First-principles data

Compound  Symmetry  System  Method  Remark  Calculated Eg [eV]  lab value
wurtzite InAs  P63mc  -  PBE0  -  1.1  InAs (wurtzite, P63mc): band gap = 0.48 eV (nanostructure, 10 K, polarized photocurrent spectroscopy)
TaCu  No. 63  -  HSE03  -  0.0  -
L10 NiPt  No. 123  sheared by +4.5% between the [001] and [100] axes  WC  -  0.0  unstrained Pt0.5Ni0.5 (alloy, disordered fcc, Fm-3m): band gap = 0 eV (a metal, no gap)
C8H18N4O6  No. 14  -  DFT (LDA)  -  3.4  -
CaSrP2Te3Se3  No. 1  -  M06-SX  -  2.8  -
TaNi2Al2Ge  I4/mmm  -  DFT (LDA)  -  0.0  -
α-N  No. 205  sheared by +1.5% between the [001] and [110] axes  HSE06+D3(BJ)  -  9.4  N2 (Pa-3): optical gap = 8.5 eV (film, 6 K, VUV absorption)
stannite Cu2HgSiTe4  -  +2% axial strain in the [100] direction  TASK  -  0.5  -
CdZnSe2  No. 156  -  hybrid DFT (HSE06)  -  1.5  CdZnSe2 (alloy, F-43m): band gap = 2.1 eV (experimental value quoted from Adachi's 2009 compilation)
Ga2AlP3  No. 8  (010) biaxial strain, ε = -1%  PBEsol+D3(BJ)  -  1.3  -
LaCrO4  No. 88  at the lattice parameters of LaMoO4  DFT (r2SCAN)  -  0.0  -
SiSb4Te7  P-3m1  +1.2% biaxial strain in the (0001) plane  hybrid DFT (HSE06)  -  0.4  -
PbMgSn3Se2Te3  Amm2  +1% biaxial strain in the (001) plane  r2SCAN50  -  2.5  -
RuAl2  No. 139  (100) biaxial strain, ε = +1.5%  SG4  -  0.0  unstrained RuAl2 (Fddd): band gap = 0.3 eV (polycrystal, 95% dense, Arrhenius fit of resistivity above 500 K)
CO2  No. 136  -  HSE06+D3  -  8.3  -
Xe  No. 194  at a pressure of 8 GPa  HSE06+D3  -  7.5  Xe (Fm-3m) at ambient pressure: band gap = 9.3 eV (6 K, Wannier fit to the exciton series in reflectivity)
Au4AlGa3Te8  No. 1  at the lattice parameters of Ag4AlGa3Te8  hybrid DFT (HSE06)  -  1.0  -
Nb6AlGa  No. 200  -  HSE03  -  0.0  -
CrS2  -  nanosheet  hybrid DFT (HSE06)  not the ground state  0.0  -
V4CdO10  No. 38  -  DFT (r2SCAN)  -  0.0  -
SnF4  No. 217  -  M06-2X  -  9.4  -
Mg2CdGeS4  Cm  +3% biaxial strain in the (001) plane  vdW-DF-C09  -  0.2  -
Cr5B3  No. 140  sheared by +3.38% between the [001] and [100] axes  DFT (r2SCAN)  -  0.0  unstrained Cr5B3 (I4/mcm): band gap = 0 eV (metallic, no gap)
Sb2As2Se3Te3  R3m  -  HSE06+D3(BJ)  doubtful  0.4  -